Simulation summary

Compound; Space group; System; Theory; Remark; Result; observed
CSiO4; I41md; As substituting for O (1-fold site), 1 in 16; revTPSS; doubtful: it includes the strain energy of another functional's geometry; substitutional energy 7.19 eV; -
Fe2GeSi; P21; -; PET-OMat-S (machine-learned potential); -; bulk modulus K 176 GPa; -
B1 PbTe(001); -; 9.7 Å film; DFT-PBEsol; -; electron affinity χ 3.77 eV; PbTe (Fm-3m): electron affinity 4.6 eV
AlP; I-4m2; Ge at the P position (GeP), under -0.8% of biaxial strain in the (001) plane, 1 in 27; revPBE+D3(BJ); doubtful: the moment doesn't fit the electron count, so bands are partly filled on this k-mesh; "total magnetic moment per cell 0.501 μ_B; highest spin moment of any atom 0.201 μ_B"; -
Ga4Se3S; P3m1; Hg at the Ga position (HgGa) (site 1 of 4), 1 in 16; DFT (LDA); doubtful: it includes the strain energy of another functional's geometry; substitutional energy 1.40 eV; -
HfTiGe2Si2; C2; -; PET-OMat-S (machine-learned potential); -; bulk modulus K 121 GPa; -
Zn2SeS; Pmn21; -; DFT-HSE06; -; theoretical lowest direct band-gap energy E_dir 2.828 eV; -
RuNi(11-20); R-3m; 5.2 Å film; CHGNet 0.3.0 (machine-learned potential); -; surface energy per unit area 1.89 J m-2; -
Ta2Nb2As3P; P1; -; WC; -; DOS within ~0.4 eV of EF 0.234 states/eV per atom; -
CdI2-type PtSe2; -; atomically thin sheet, 5 layers; DFT-PBE; doubtful; vacuum work function 4.59 eV; -
Ni2SSe; P-6m2; -; DFT-PBE; -; lowest zone-centre optic mode frequency (negative when imaginary) 90.98 1/cm; -
Ge3N4; I-43d; -; PET-OMat-S+D3(BJ) (machine-learned potential); -; "Vickers hardness HV from an empirical formula 14.59 GPa; polycrystalline P-wave velocity 7.447 km/s; S-wave velocity of the polycrystalline material 4.122 km/s; Debye temperature derived from elastic moduli 607.0 K"; Ge3N4 (Fd-3m): Vickers hardness 28 GPa (load 1 N)
MgO; -; (001) film, about 8 Å thick; PBE+D3; -; electron affinity χ 1.46 eV; -
FeCoP; P-62m; -; DFT-PBEsol; -; "density 7.680 g/cm^3; nearest-neighbor distance averaged over all atoms 2.187 Å; cell parameter a 5.648 Å; unit cell dimension c 3.422 Å; average distance between Fe and its 11 nearest neighbours 2.512 Å"; -
Ga2Al2AsSb3; Cm; -; DFT-PBE; -; hole effective mass mh* harmonically averaged over directions 0.109 mₑ; -
NiSi2; Fm-3m; (110) surface, 9.5 Å film; vdW-DF2; -; vacuum work function 4.80 eV; NiSi2 (Fm-3m): work function 5.03 eV